We ran HSE on (NH4)2CO3·H2O (Pnma, No. 62) and found that its calculated VBM–CBM gap is 6.11 eV.
When Ca2NiOsO6 (P21/c) is measured, the band gap is 0.33 eV (polycrystal, transport gap from activated four-probe dc conductivity). When double perovskite Ca2NiOsO6 is calculated with r²SCAN+U, the calculated VBM–CBM gap is 0.00 eV.
When barium cerium silver sulfide (Ba2CeAg2S5) (C2/m, No. 12) is calculated with HSE, the calculated VBM–CBM gap is 1.42 eV.
When potassium calcium tin bromide (K2CaSnBr6) (R3, No. 146) is calculated with r²SCAN+rVV10, the calculated VBM–CBM gap is 3.63 eV.
When K3Ca3IO8 (R-3m, No. 166) is calculated with HSE, the calculated VBM–CBM gap is 2.29 eV.
When C5H8O3S (P-1, No. 2) is calculated with HSE, the calculated VBM–CBM gap is 5.48 eV.
We ran HSE on C16H13NO4S (P-1) and found that its calculated VBM–CBM gap is 3.44 eV.
We ran HSE on LiPb2PtO6 (P21/c) and found that its calculated VBM–CBM gap is 0.00 eV.
When barium zinc hafnium telluride (Ba2ZnHfTe5) (Cmc21, No. 36) is calculated with HSE, the calculated VBM–CBM gap is 0.78 eV.
When YFePoO6 (P-31c, No. 163) is calculated with HSE, the calculated VBM–CBM gap is 2.80 eV.
We ran HSE on defect chalcopyrite HgAl2S4 and found that its calculated VBM–CBM gap is 3.13 eV.
When CaY2Ir9 (R-3m) is calculated with r²SCAN, the calculated VBM–CBM gap is 0.00 eV.
When Sr4AlIrO8 (P21/c) is calculated with HSE, the calculated VBM–CBM gap is 0.72 eV.
When gold tin silicide (Au8Sn2Si) (C2/m, No. 12) is calculated with r²SCAN, the calculated VBM–CBM gap is 0.00 eV.
When yttrium titanium platinum silicide (Y2TiPt3Si4) (P-4m2, No. 115) is calculated with HSE, the calculated VBM–CBM gap is 0.00 eV.
When intermetallic Mn3Ir5 (Cmmm, No. 65) is calculated with r²SCAN, the calculated VBM–CBM gap is 0.00 eV.
When C12H12O2 (P21/c, No. 14) is calculated with HSE, the calculated VBM–CBM gap is 3.46 eV.
We ran r²SCAN+U on strontium lanthanum iron oxide (Sr7LaFe8O24) (Pm-3m, No. 221) and found that its calculated VBM–CBM gap is 0.00 eV.
When graţianite (Bi2MnS4) is calculated with HSE, the calculated VBM–CBM gap is 1.90 eV.
When Ni3GeS4 (C2, No. 5) is calculated with HSE, the calculated VBM–CBM gap is 1.01 eV.
We ran HSE on tetragonal double perovskite barium holmium tantalate (remark: 4f levels left out) and found that its calculated VBM–CBM gap is 5.06 eV.
When thallium praseodymium promethium sulfide (Tl2PrPmS4) (P2/m, No. 10) is calculated with r²SCAN+rVV10 (remark: 4f levels left out), the calculated VBM–CBM gap is 1.70 eV.
We ran r²SCAN on intermetallic AgGa (Pmmn, No. 59) and found that its calculated VBM–CBM gap is 0.00 eV.
We ran r²SCAN on potassium silver fluoride (K3Ag2F6) (I4/mmm, No. 139) and found that its calculated VBM–CBM gap is 0.00 eV.
We ran HSE on Cs2TlIBr2 (I4/mmm, No. 139) and found that its calculated VBM–CBM gap is 3.53 eV.
In the lab, Bi2SnS4 (hexagonal) shows a band gap of 0.54 eV. When Bi2SnS4 (R-3m) is calculated with HSE, the calculated VBM–CBM gap is 1.03 eV.
When rubidium silver lead chloride (RbAgPbCl6) (P312, No. 149) is calculated with HSE, the calculated VBM–CBM gap is 1.68 eV.
When bismuth titanium oxide (Bi2TiO5) (Cmc21, No. 36) is calculated with HSE, the calculated VBM–CBM gap is 3.89 eV.
We ran r²SCAN+U+rVV10 on C4H10CoKN2O7 (P2/c, No. 13) and found that its calculated VBM–CBM gap is 3.87 eV.
Experimentally, ZnIn2S4 (hexagonal, P63mc) has a band gap of 2.4 eV (powder, UV-vis diffuse reflectance). When hexagonal zinc indium sulfide (P-3m1, No. 164) is calculated with GW (G₀W₀@r²SCAN), the calculated VBM–CBM gap is 1.34 eV.
When promethium terbium yttrium nitride (Pm2TbYN4) (P2/m, No. 10) is calculated with HSE (remark: 4f levels left out), the calculated VBM–CBM gap is 0.73 eV.
When gadolinium uranium telluride (GdUTe4) (Imm2, No. 44) is calculated with HSE, the calculated VBM–CBM gap is 0.00 eV.